* SSeW in Cm: PBE+D3(BJ) m_h* (harmonic average over directions) 0.746 m₀
* HfS2Te2Zr in Pm, neutral Zr on the Hf site (site 2 of 2), calculated in a cell of 24 atoms: DFT (LDA) density of electronic states g(E) within roughly 0.4 eV on either side of the Fermi level 0.227 states/eV per atom
* CsCl-type MnZn, neutral Zn vacancy, 32-atom supercell, Zn-rich conditions: DFT-PBE defect formation enthalpy ΔH_f 1.33 eV
* alpha-GeS, two-dimensional (2D) nanosheet, 1L nanosheet: rev-vdW-DF2 E_vac − E_VBM 5.13 eV; vs experimental value: GeS (orthorhombic layered, Pnma): ionisation energy = 5.74 eV (XPS)
* CuPt-ordered In0.5Ga0.5Sb, biaxially strained by -1.5% in the (0001) plane ({111} in cubic notation): DFT-PBEsol length of lattice vector a 4.400 Å, c-axis lattice parameter 22.13 Å
* ordered Zn0.75Cd0.25S in P-43m: DFT-PBEsol highest zone-center phonon frequency of the computed cell 321.1 cm⁻¹
* MoSeTe in P6_3mc, two-dimensional (2D) nanosheet, number of layers: 3: rev-vdW-DF2 (remark: doubtful) E_vac − E_VBM 5.75 eV
* TiNbRu4Al2 in R-3m, (10-10) surface, 5.0 Å film: PET-MAD-S 1.6 (machine-learned potential) surface energy σ 3.06 J/m^2
* Al5GaPSb5 in Pm: HSE06@PBE calculated band gap 1.04 eV
* GaInSeTe, Cd-on-In substitution in a sheet, doped with 11.1% cadmium: DFT-PBE vertical distance between the top and bottom atoms 5.414 Å, average distance from the dopant site to its 4 nearest neighbors 2.779 Å, areal strain based on area per atom -1.994 %
* AlAsMn2 in P2_1, Si-on-Al substitution, doped with 25% silicon: DFT-PBE cell spin magnetic moment 14.77 Bohr magnetons, largest on-site spin moment 2.261 Bohr magnetons
* spinel MgGa2O4 in Fd-3m, neutral H interstitial, 28-atom cell, from the pure elements: DFT-r2SCAN (remark: doubtful: it includes the strain energy of another functional's geometry) defect formation enthalpy ΔH_f 3.72 eV
* O5TaV (010) surface in P2_1/m, d_slab = 3.7 Å: DFT-PBEsol surface energy σ 0.52 J/m^2
* Hf2MoO8Zr in Amm2, neutral O vacancy (site 3 of 6), calculated in a cell of 24 atoms: PBE0@PBE (remark: doubtful) calculated max. energy gap near E_F 2.850 eV
* ordered WS1.5Se0.5 in P-3m1: PBE+D3(BJ) calculated max. energy gap near E_F 0.688 eV, calculated energy gap between occupied and unoccupied states 0.688 eV
* AsB3Sb2 (100) surface in Imm2, d_slab = 5.4 Å: SCAN WF 5.41 eV
* β-Si3N4 in P63/m, neutral Si vacancy, 28-atom cell: DFT-PBEsol (remark: doubtful: the moment doesn't fit the electron count, so bands are partly filled on this k-mesh) cell spin magnetic moment 3.83 Bohr magnetons, largest on-site spin moment 0.618 Bohr magnetons
* CoPdSi2 (001) surface in P2_1, d_slab = 4.6 Å: DFT-PBEsol WF 4.79 eV
* ordered Mg0.5Zn0.5Te in P3m1: vdW-DF (remark: doubtful: it includes the strain energy of another functional's geometry) enthalpy of formation -0.65 eV per atom
* TiSiO4 in C2: SevenNet-0 (machine-learned potential) enthalpy of formation -2.96 eV per atom
* Cd3Br4Cl2 in P-1: r2SCAN+D3(BJ) length of lattice vector a 6.597 Å, length of lattice vector b 6.818 Å, c-axis lattice parameter 6.825 Å, mass density 4.852 g/cm3, mean NN distance 2.709 Å, average interlayer distance d 6.178 Å
* cubic GaP (110) surface, d_slab = 21.1 Å: HSE06@PBE EA 4.02 eV; vs experimental value: electron affinity = 3.45 eV (single crystal, (110) face, cleaved surface, approximate preliminary value, photoemission)
* ordered Hf0.75Zr0.25O2 in Pmm2, vanadium-on-Hf substitution (site 2 of 2), 1-in-6 replacement: DFT-PBE cell spin magnetic moment 1 Bohr magnetons, largest on-site spin moment 0.928 Bohr magnetons
* ordered PbS0.2Se0.8 in Immm: DFT-r2SCAN length of lattice vector a 4.338 Å, length of lattice vector b 6.143 Å, c-axis lattice parameter 21.70 Å
* CoPdNi in I4mm: DFT-PBEsol density of electronic states g(E) within roughly 0.2 eV on either side of the Fermi level 1.064 states/eV per atom, ⟨v_F⟩ 3.117 10⁵ m/s, spin polarization near the Fermi level -68.94 %, polycrystalline shear modulus in the Voigt-Reuss-Hill approximation 98.17 GPa, Young's modulus (Voigt–Reuss–Hill average) 256.0 GPa, stiffness matrix element C11 380.8 GPa
* As2Cd4S (11-20) surface in P3m1, d_slab = 6.7 Å: DFT-r2SCAN calculated smallest valence-to-conduction band gap at the same k-point 1.361 eV
* CaFeH6Mg in F-43m, In-on-Fe substitution, 1-in-4 replacement: DFT-PBE (remark: doubtful) cell spin magnetic moment 0.416 Bohr magnetons, largest on-site spin moment 0.102 Bohr magnetons
* Ta (110) surface in Im-3m, d_slab = 20.9 Å: MACE-MPA-0 (machine-learned potential) surface energy σ 2.21 J/m^2; vs experimental value: Ta (Im-3m): mean surface energy = 2.5 J/m² (at the melting point)
* N4NaScZn4 in P2/m: r2SCAN+D3(BJ) transverse sound velocity v_t of the polycrystalline aggregate 3.921 km/s, Debye temperature from elastic wave velocities 579.3 K
* PtSi2Ti in Pmn2_1: DFT-PBEsol density of electronic states g(E) within roughly 0.2 eV on either side of the Fermi level 0.437 states/eV per atom
* O2Ti-II (010) surface, d_slab = 11.2 Å: DFT-r2SCAN surface energy σ 1.14 J/m^2; vs experimental value: O2Ti (rutile, P42/mnm): mean surface energy = 2.2 J/m² (anhydrous surface)
* Pd3Rb2Se4 in Fddd, Au-on-Pd substitution (site 2 of 2), 1-in-12 replacement: DFT-r2SCAN length of lattice vector a 6.393 Å, length of lattice vector b 11.25 Å, c-axis lattice parameter 27.70 Å, average distance from the dopant site to its 4 nearest neighbors 2.597 Å, ΔV/V (per-atom volumes) 0.889 %